First-principles data

At the r2SCAN level, Ru$_{3}$Sc$_{2}$Si (P6$_{3}$/mmc, No. 194) shows a mean atomic volume of 15.8 A^3/atom.
According to r2SCAN, GdKO$_{48}$V$_{16}$Zn$_{6}$ (P1, No. 1) has a mean atomic volume of 12.6 A^3/atom.
According to r2SCAN, C$_{2}$LaV (Pnma, No. 62) has a mean atomic volume of 14.0 A^3/atom.
According to r2SCAN, AgO$_{40}$Sc$_{15}$Se$_{8}$ (P1, No. 1) has a mean atomic volume of 13.5 A^3/atom.
At the r2SCAN level, AgBiY$_{5}$Zn (Fmmm, No. 69) shows a mean atomic volume of 27.2 A^3/atom.
According to r²SCAN+rVV10, BiNiSe (Pmn2$_{1}$, No. 31) has a mean atomic volume of 20.5 A^3/atom.
According to r²SCAN+rVV10, InS$_{2}$Tl (P2$_{1}$2$_{1}$2$_{1}$, No. 19) has a mean atomic volume of 27.1 A^3/atom. In the lab, InS2Tl (P63/mmc) shows a volume of 23.43 Å³/atom (diffraction).
According to HSE06+D3, Mo$_{2}$S$_{16}$Se$_{2}$W (P312, No. 149) has a mean atomic volume of 24.1 A^3/atom.
At the r²SCAN+rVV10 level, Bi$_{2}$Pb$_{2}$Te$_{5}$ (P$\bar{3}$m1, No. 164) shows a mean atomic volume of 35.2 A^3/atom.
According to r²SCANh, La$_{8}$O$_{32}$PTa$_{7}$ (P1, No. 1) has a mean atomic volume of 13.4 A^3/atom.
At the r2SCAN level, RbHf2N3 (I4/mmm) shows a mean atomic volume of 15.6 A^3/atom.
According to r2SCAN, Mg$_{35}$Se (P3m1, No. 156) has a mean atomic volume of 22.5 A^3/atom.
At the r2SCAN level, RbSr2CmSn12O16 (P3) shows a mean atomic volume of 18.9 A^3/atom.
At the r2SCAN level, Pt2GaGe (Pmn21) shows a mean atomic volume of 16.1 A^3/atom.
According to r²SCAN+rVV10, BiGaS$_{3}$ (P$\bar{3}$m1, No. 164) has a mean atomic volume of 24.3 A^3/atom.
According to LDA, D019 YAl3 (P63/mmc) has a mean atomic volume of 18.7 A^3/atom.